Task: estimate the SevenNet-l3i5 (machine-learned potential) result for the barium lead ruthenium oxide BaPbRu2O6 in P42/mcm.
Answer: frequency of the highest optical mode at Γ in the computed cell 535.3 cm⁻¹ and relative energy vs. I-42m ordering 4.762 meV per atom

Task: estimate the revPBE result for MnFe2 intermetallic in Cmmm.
Answer: N(E) within ~0.2 eV of E_F 1.071 states/eV per atom, near-E_F spin polarization 52.47 % and largest single-site spin moment (m_max) 2.321 μB

Task: estimate the GGA-PBEsol result for Hf2Zr2CN3 in Imm2.
Answer: N(E) within ~0.2 eV of E_F 0.267 states/eV per atom

Q: What does rSCAN give for ordered W0.375Mo0.625N in P-3m1 (under 12 GPa pressure)?
A: The N(E) within ~0.4 eV of E_F is 0.349 states/eV per atom.

Task: estimate the GGA-PBE result for calcite-type GaBO3 in R-3c (-3% biaxial strain in the (0001) plane).
Answer: electron band mass 0.58 m_e

Task: estimate the EAM (force field) result for AuAg3 intermetallic in Cmmm.
Answer: average volume per atom 16.8 A^3/atom

Q: What does GGA-PBEsol give for the tantalum tin sulfide TaSnS2 in P63/mmc (remark: doubtful: it includes the strain energy of another functional's geometry)?
A: The formation energy per atom is -0.93 eV per atom.

Q: What does SevenNet-0 (machine-learned potential) give for the iron gallium antimonide Fe2GaSb in P21 (ε_biax = -2.4% in the (001) plane)?
A: The average volume per atom is 14.3 A^3/atom.

Task: estimate the GGA-PBEsol result for the yttrium indium gallium nitride YInGaN3 in C2/m.
Answer: calculated band gap 0.63 eV

Task: estimate the GGA-PBE result for the samarium indium nitride Sm3InN in Pm-3m (uniaxial [001] strain of +1.5%, laterally clamped).
Answer: average nearest-neighbor distance 2.719 Å, shortest center-to-vertex distance in the In coordination polyhedron 3.541 Å and distance from In to its farthest first-shell neighbor 3.568 Å

Task: estimate the GGA-PBEsol result for B2 RhAl in Pm-3m (at 5 GPa).
Answer: N(E) within ~0.2 eV of E_F 0.254 states/eV per atom, Fermi velocity averaged over the Fermi surface 5.864 10⁵ m/s, Drude plasma energy ħω_p averaged over directions 4.968 eV and ⟨ρλ⟩ (orientational average) 16.92 10⁻¹⁶ Ω m²

Task: estimate the PBE+D3 result for Zn4NSbBr2 in I-4m2.
Answer: average volume per atom 19.9 A^3/atom

Q: What does GFN1-xTB (tight binding) give for GeSi9 in I-4 (remark: without LO-TO splitting)?
A: The ω_max(Γ) is 441 cm⁻¹.

Task: estimate the GGA-PBEsol result for Ni3Cu3InBi intermetallic in Pm.
Answer: lattice parameter a 4.897 Å, b-axis length 4.221 Å, length of lattice vector c 5.288 Å, volumetric mass density 10.49 g/cm3, average nearest-neighbor distance 2.551 Å and lattice angle β of the conventional cell 90.12 °

Q: What does GGA-PBE give for the titanium chromium nitride TiCrN2 in P3m1 (uniaxial strain ∥ [0001]: -1.5%)?
A: The N(E) within ~0.2 eV of E_F is 0.682 states/eV per atom, the Fermi velocity averaged over the Fermi surface is 3.341 10⁵ m/s, the near-E_F spin polarization is -20.04 %, the largest single-site spin moment (m_max) is 2.078 μB, the energy relative to the unstrained structure is 0.700 meV per atom and the tension-positive uniaxial stress is -1.153 GPa.

Experimentally, SiC (3C, F-43m) has a smallest direct gap of 6.0 eV (298 K).
Task: estimate the PBEsol0 result for SiC in P-6m2.
Answer: calculated E_g (direct) 4.572 eV

Q: What does GGA-PBEsol give for TiTa6 intermetallic in R-3 (ε_biax = +2.25% in the (0001) plane) (remark: doubtful)?
A: The energy relative to the unstrained structure is 12.56 meV per atom.

Q: What does r2SCAN+rVV10 give for ordered MnS0.5Te0.5 in Pm (uniaxial strain ∥ [100]: -0.75%)?
A: The electron band mass is 1.19 m_e.

Q: What does optB88-vdW give for the lead tin bismuth oxide Pb4Sn2Bi2O13 in Imm2?
A: The electron band mass is 0.83 m_e.

Q: What does GGA-PBE give for Li2AgAuPd2O4 in Pmm2 (ε_biax = +1% in the (100) plane)?
A: The average volume per atom is 13.0 A^3/atom.

Q: What does GGA-PBEsol give for the indium gallium aluminum nitride In2Ga4AlN7 in Imm2?
A: The average volume per atom is 12.3 A^3/atom.

Task: estimate the GFN1-xTB (tight binding) result for ordered W0.5Mo0.5S2 in P-6m2 (uniaxial strain ∥ [11-20]: +2%) (remark: doubtful: it relaxed to a cell whose proportions differ from the given one's by over 8%).
Answer: directional harmonic mean hole mass ⟨1/m_h*⟩⁻¹ 0.698 m_e, energy relative to the unstrained structure 3.390 meV per atom and tension-positive uniaxial stress 3.074 GPa

Experiment gives TaTe2 (C2/m) a band gap of 0 eV (metallic, no gap).
Task: estimate the AM05 result for TaTe2 in Pa-3.
Answer: calculated band gap 0.00 eV

Q: What does PBE+D3(BJ) give for ilmenite-type CaSnO3 (under 3 GPa pressure) (remark: doubtful)?
A: The directional harmonic mean hole mass ⟨1/m_h*⟩⁻¹ is 2.286 m_e.